Simulation summary

When GeTaCSn in Pmm2 is calculated with r²SCAN, the volume per atom is 20 Å³/atom. When cubic CrN is calculated with PET-OMat-S (machine-learned potential) (remark: not the ground state), the volume per atom is 9 Å³/atom. When it is measured, the volume is 8.92 Å³/atom (diffraction).